DFT results

Within r2SCAN meta-GGA, Ca2LuNbO6 [P21/c] is found to have a mean atomic volume of 13 Å^3/atom. lenaite (FeAgS2) was studied in GGA-PBE, where its mean atomic volume equals 21 Å^3/atom. In the lab, it shows a volume of 20.62 Å³/atom (diffraction). Within r2SCAN meta-GGA, stannite ZnCu2SiS4 [I-42m, tetragonal] is found to have a mean atomic volume of 18 Å^3/atom. Experiment gives ZnCu2SiS4 (Pmn21) a volume of 18.26 Å³/atom (296 K, diffraction). SnCu2BaS4 [P3121, trigonal] was studied in r2SCAN meta-GGA, where its mean atomic volume equals 23 Å^3/atom. In4PtCe [Cmcm, orthorhombic] was studied in r2SCAN meta-GGA, where its mean atomic volume equals 24 Å^3/atom. Within PBE+U, VHgCl4 [Imma, orthorhombic] is found to have a mean atomic volume of 27 Å^3/atom. Within r2SCAN meta-GGA, PuBa2PoO6 [C2/m, monoclinic] is found to have a mean atomic volume of 17 Å^3/atom. Within r²SCAN+rVV10, Tc3CsTe3 [Immm, orthorhombic] is found to have a mean atomic volume of 29 Å^3/atom. RuMg3 [P4/mmm, tetragonal] was studied in r2SCAN meta-GGA, where its mean atomic volume equals 18 Å^3/atom. ordered Rb1.5Na0.5CrO4 [P-3m1, trigonal] (spin-restricted) was studied in r2SCAN meta-GGA, where its mean atomic volume equals 17 Å^3/atom. Within r²SCAN+D4, H3PO2 [Cmc21, orthorhombic] is found to have a mean atomic volume of 14 Å^3/atom. Within r2SCAN meta-GGA, Sc2Si2B [Immm] is found to have a mean atomic volume of 15 Å^3/atom. SnPr2S5 [Pbam, orthorhombic] was studied in GGA-PBE, where its mean atomic volume equals 23 Å^3/atom. As measured, it has a volume of 21.63 Å³/atom (293 K, diffraction). Within r2SCAN meta-GGA, PtPdHg2Te4 [P-3m1, trigonal] is found to have a mean atomic volume of 29 Å^3/atom. Within r2SCAN meta-GGA, Nb9B2C7 [Cmmm, orthorhombic] is found to have a mean atomic volume of 11 Å^3/atom. Within r²SCAN+U, GaFeO3 [Pna21, orthorhombic] is found to have a mean atomic volume of 10 Å^3/atom.